Simulation summary

## Hf5Ge3 (space group P6_3/mcm, No. 193)
DFT-PBE results
lattice constant a: 8.000 Å
lattice constant c: 5.569 Å
measured: a = 7.865 Å (polycrystal, powder X-ray diffraction)

## LaMg4Si3 (space group P4/mmm, No. 123), antimony at the silicon position (SbSi) (8-fold site), 1 out of 12
DFT-PBEsol results
lattice constant a: 4.429 Å
lattice constant c: 8.743 Å
mean distance from the doped site to its 8 nearest neighbours: 2.873 Å
change in volume per atom: 2.064 %

## CsO3Cl (space group Pmn21), (100) surface, 13.1 Å film
DFT-PBEsol results
theoretical smallest direct gap: 5.244 eV

## In2GaPAs2 (space group P3m1, No. 156), silicon at the indium position (SiIn) (next to 3 As and 1 P), 1 out of 8
DFT (LDA) results
theoretical gap between filled and empty levels: 0.000 eV

## TiNbGe4 (space group Amm2, No. 38)
DFT-r2SCAN results
theoretical band gap: 0.00 eV

## iron tetraboride(010) surface (space group Pnnm, No. 58), 5.3 Å thick
MACE-MPA-0 (machine-learned potential) results
surface energy: 3.33 J/m²

## In2GaSb3 (space group P3m1), neutral In vacancy (site 1 of 2), 24-atom cell, from the pure elements
SevenNet-l3i5 (machine-learned potential) results
formation energy: 1.17 eV

## delafossite PdCoO2 (space group R-3m), (11-20) surface, 8.6 Å film
DFT-PBE results
surface energy: 1.41 J/m²

## ordered W0.5Mo0.5Te2 (space group P-6m2, No. 187), indium at the tungsten position (InW), 1 out of 4
rev-vdW-DF2 results
substitution energy: 2.11 eV

## CdMnS2(11-20) surface (space group R3m, No. 160), 6.1 Å thick
DFT-PBE results
remark: not the ground state
largest spin moment on one atom: 4.283 μB

## SbNbSe4 (space group P2/m), sheet, 3 layers
PBE+D3(BJ) results
cleavage energy: 0.46 J/m²

## NbReSi (space group P31m, No. 157), neutral silicon vacancy (VSi) (6-fold site), supercell size: 27 atoms, reference: pure elements
PET-OMAD-S (machine-learned potential) results
formation energy: 1.92 eV

## B1 lead monoselenide, neutral selenium antisite on the lead site (SePb), simulation box of 32 atoms
DFT-PBE results
mean outward shift of the defect site's first shell of neighbours: -0.054 Å
largest shift of a host atom: 0.054 Å

## CoCu3(110) surface (space group Pmmm, No. 47), 4.1 Å thick
DFT-PBEsol results
density of states within about 0.2 eV of the Fermi level: 0.987 states/eV per atom
spin polarisation near the Fermi level: -66.49 %
largest spin moment on one atom: 1.674 μB

## Y2Sc3N5(110) surface (space group I4/mmm, No. 139), 9.3 Å thick
DFT-PBEsol results
surface energy: 1.05 J/m²

## Ca2Ti2O5S (space group Amm2)
DFT-PBE results
remark: doubtful
electron effective mass: 0.93 electron masses